Formula	Symmetry	System	experiment	Theory	Remark	Result
iron(III) tantalate (FeTaO4)	I-4m2	(001) in-plane biaxial strain of -2.4%	unstrained FeTaO4 (P42/mnm): ordered moment 2.96 μB (for Fe, 77 K)	HSE	doubtful: the result may have an error that comes from the set-up or the analysis	highest spin magnetic moment among all atomic sites 4.104 μB
F4MoN2	P-1	uniaxial [100] strain of +1.6%, laterally clamped	-	rVV10	-	highest spin magnetic moment among all atomic sites 1.196 μB; E(ε) − E(0) 1.662 meV/atom; axial stress under uniaxial loading (tensile positive) 2.088 GPa
oxygen (O)	P42/mnm	-	-	rVV10	-	highest spin magnetic moment among all atomic sites 0.810 μB
Al3Gd2LaTe6	P1	-	-	HSE	-	highest spin magnetic moment among all atomic sites 6.907 μB
AgFeO6Sr2	R-3	-	-	HSE	-	highest spin magnetic moment among all atomic sites 3.150 μB
Al2MnS2Se2	P1	-	-	r²SCAN	-	highest spin magnetic moment among all atomic sites 4.386 μB
MgSc3Co2	P4/mmm	-	-	PBEsol+SOC	-	highest spin magnetic moment among all atomic sites 0.569 μB; largest magnitude of the atomic orbital moment μL 0.029 μB
Br2Cl4K2Mn	I4/mmm	-	-	HSE	-	highest spin magnetic moment among all atomic sites 3.321 μB
EuOCl	R-3m	-	-	HSE	-	highest spin magnetic moment among all atomic sites 5.966 μB
PuCl3	P63/m	-	-	BLYP+U	-	highest spin magnetic moment among all atomic sites 5.120 μB
Br2CoF2K2	C2/m	(001) in-plane biaxial strain of +2%	-	GGA-PBEsol	-	highest spin magnetic moment among all atomic sites 2.438 μB; half-trace of the in-plane stress tensor (compression negative) 0.900 GPa
CdNiSe4Sn	I-4	-	-	SCAN+rVV10	not the ground state	highest spin magnetic moment among all atomic sites 1.255 μB
F4FeLi	Cmmm	-	-	LDA	-	highest spin magnetic moment among all atomic sites 3.976 μB
BaF6V2	P-31m	-	-	TM	not the ground state	highest spin magnetic moment among all atomic sites 2.665 μB
ilmenite nickel titanate	R-3	uniaxial [0001] strain of -1.5%, laterally clamped	unstrained NiTiO3 (R-3): ordered moment 2.3 μB (for Ni, neutron diffraction)	HSE	not the ground state	highest spin magnetic moment among all atomic sites 1.734 μB; E(ε) − E(0) 2.100 meV/atom; axial stress under uniaxial loading (tensile positive) -4.505 GPa
S2Se2SnV	P-3m1	(0001) in-plane biaxial strain of +2%	-	HSE06+D3(BJ)	-	highest spin magnetic moment among all atomic sites 1.319 μB; E(ε) − E(0) 7.659 meV/atom; half-trace of the in-plane stress tensor (compression negative) 2.873 GPa
MnSnTe4Tl2	I-42m	-	-	HSE	-	highest spin magnetic moment among all atomic sites 4.481 μB
cuprous chromite (CuCrO2)	Cmcm	-	CuCrO2 (R-3m): ordered moment 2.8 μB (for Cr, give or take 0.2, the largest moment of an elliptical helix, at 5 K, by neutron diffraction, on a single crystal)	B3PW91	-	highest spin magnetic moment among all atomic sites 2.821 μB
Cl3Cu	C2/m	-	-	r2SCAN+D3(BJ)	-	highest spin magnetic moment among all atomic sites 0.783 μB
VGaF6	R-3	+2.25% biaxial strain in the (0001) plane	-	PBEsol+U+SOC	-	highest spin magnetic moment among all atomic sites 1.884 μB; largest magnitude of the atomic orbital moment μL 0.047 μB
F6FrOs	R-3m	-	-	HSE06+SOC	-	highest spin magnetic moment among all atomic sites 2.235 μB; largest magnitude of the atomic orbital moment μL 0.142 μB
CaNi4O8	R-3m	-	-	HSE	-	highest spin magnetic moment among all atomic sites 1.697 μB
elpasolite Cs2CuF6K	-	-	-	rev-vdW-DF2	-	highest spin magnetic moment among all atomic sites 1.074 μB
ilmenite-type MnNiO3	-	(0001) in-plane biaxial strain of -2%	unstrained MnNiO3 (R-3): ordered moment 2.2 μB (for Mn, neutron diffraction)	GGA-PBEsol	-	highest spin magnetic moment among all atomic sites 2.204 μB; E(ε) − E(0) 8.900 meV/atom; half-trace of the in-plane stress tensor (compression negative) -8.019 GPa
MnTa2O6	C2/m	on the lattice of MnV2O6	-	HSE	-	highest spin magnetic moment among all atomic sites 4.553 μB
vanadium disulfide (VS2)	P63/mmc	at the lattice parameters of NbS2	-	revTPSS	-	highest spin magnetic moment among all atomic sites 1.047 μB
Cl4Co4OS3	P3m1	at the lattice parameters of Ir4S3OCl4	-	r2SCAN+rVV10	-	highest spin magnetic moment among all atomic sites 2.023 μB
BaSrMnWO6	F-43m	-	-	TASK	-	highest spin magnetic moment among all atomic sites 4.509 μB
C2MgMnO6	R-3	(10-10) in-plane biaxial strain of -1.5%	-	GGA-PBEsol	-	highest spin magnetic moment among all atomic sites 4.315 μB; E(ε) − E(0) 2.673 meV/atom; half-trace of the in-plane stress tensor (compression negative) -2.999 GPa
CrNbO6Sr2	C2/m	uniaxially strained by +2% along [010]	-	HSE	not the ground state	highest spin magnetic moment among all atomic sites 2.554 μB; E(ε) − E(0) 3.990 meV/atom; axial stress under uniaxial loading (tensile positive) 5.250 GPa
cubic manganese hexafluorozirconate	-	-	-	DD-r2SCANH	-	highest spin magnetic moment among all atomic sites 4.546 μB
GaI4MoO	C2	-	-	r2SCAN+rVV10	-	highest spin magnetic moment among all atomic sites 1.003 μB